First-principles data

compound	space group	system	experimental value	method	remark	result
Na6CS	No. 187	-	-	DFT-LDA	-	D(E) averaged from about 0.2 eV below to about 0.2 eV above EF 0.207 states/eV per atom
Te2MoO9	Cmmm	-	-	HSE06@PBE	-	calculated direct band gap 2.831 eV
InNa3S2	No. 47	-	-	DFT-LDA	-	lowest zone-centre optic mode frequency (negative when imaginary) -141.1 cm⁻¹
ordered W0.5Mo0.5S2	-	2D form, in-plane strain: -0.5%, biaxial	-	r²SCAN	-	average nearest-neighbor distance 2.402 Å; vertical distance between the top and bottom atoms 3.127 Å; shortest W–neighbor distance in the first coordination shell 2.398 Å; longest W–X distance (X = first-shell neighbor) 2.408 Å
w-BN	No. 186	ε_[0001] = +1.5%, uniaxial	BN (hexagonal (layered), P63/mmc): smallest direct gap = 6.42 eV (film, 300 K, photocurrent excitation spectroscopy)	non-SCC DFTB (tight binding)	-	calculated direct band gap 8.186 eV
ordered In0.5Al0.5As0.5Sb0.5	No. 25	ε_[001] = +3.6%, uniaxial	-	MACE-MPA-0+D3(BJ) (machine-learned potential)	-	strain energy Es 4.405 meV per atom; stress along the uniaxial loading direction (positive for tension) 1.424 GPa
alpha-WO3	No. 130	at 2 gigapascals	-	vdW-DF-C09	without LO-TO splitting	highest phonon wavenumber at q = 0 (without LO–TO splitting) 1061 cm⁻¹
BiSbSe3	No. 160	-	-	PET-OMAD-S+D3(BJ) (machine-learned potential)	without LO-TO splitting	highest phonon wavenumber at q = 0 (without LO–TO splitting) 200 cm⁻¹
SnHfSiO6	P2	on the lattice of SnGeSiO6	-	GGA-PBE	-	electron band mass 0.72 mₑ
ordered PbSn0.5Ge0.5	No. 115	-	-	DFT-LDA	-	V/N 34.3 Å^3/atom
NiPdSi2	No. 11	-	-	GGA-PBEsol	doubtful: it includes the strain energy of another functional's geometry	enthalpy of formation -0.57 eV per atom
ordered GaTe0.25Se0.75	No. 156	-	-	SevenNet-0+D3(BJ) (machine-learned potential)	without LO-TO splitting	highest phonon wavenumber at q = 0 (without LO–TO splitting) 282 cm⁻¹
ordered In0.5Al0.5P0.5Sb0.5	No. 160	+4.5% (0001) biaxial strain, out-of-plane dimension fixed	-	GGA-PBE	-	average nearest-neighbor distance 2.647 Å; shortest P–neighbor distance in the first coordination shell 2.613 Å; longest P–X distance (X = first-shell neighbor) 2.647 Å
HfZrCo6B	No. 99	(100)-plane biaxial strain: -3.6%	-	PET-OMat-S (machine-learned potential)	-	strain energy Es 39.58 meV per atom; avg. in-plane stress (+ = tension) -15.61 GPa
Pt3As2Se2	No. 199	-	-	MACE-MPA-0 (machine-learned potential)	-	enthalpy of formation -0.16 eV per atom
W3ZrS3Se5	P3m1	-	-	PBE+D3(BJ)	-	D(E) averaged from about 0.4 eV below to about 0.4 eV above EF 0.180 states/eV per atom
ordered Zr0.25Ti0.75O2	No. 8	(010)-plane biaxial strain: +2%	-	GGA-PBEsol	-	hole effective mass (harmonic mean over directions) 2.707 mₑ; strain energy Es 7.690 meV per atom; avg. in-plane stress (+ = tension) 4.931 GPa
ordered Sc0.25Al0.25Ga0.5N	No. 160	-	-	optB88-vdW	-	hole effective mass (harmonic mean over directions) 0.683 mₑ
4H-SiC	No. 186	-	SiC (R3m): volume = 10.33 Å³/atom (diffraction)	GGA-PBEsol	-	V/N 10.3 Å^3/atom
HfZr2GeO8	P-4m2	-	-	GGA-PBE	-	enthalpy of formation -2.86 eV per atom
ordered AlTe0.25Se0.5S0.25	No. 156	-	-	HSE06@PBE	-	calculated band gap 1.06 eV
InAl2N3	Cc	-	-	LAK	-	hole effective mass (harmonic mean over directions) 0.887 mₑ
PdFePt3Ni3	No. 115	-	-	MACE-MPA-0 (machine-learned potential)	-	enthalpy of formation -0.12 eV per atom
CuGe3Te4	No. 65	-	-	GGA-PBE	-	D(E) averaged from about 0.2 eV below to about 0.2 eV above EF 0.437 states/eV per atom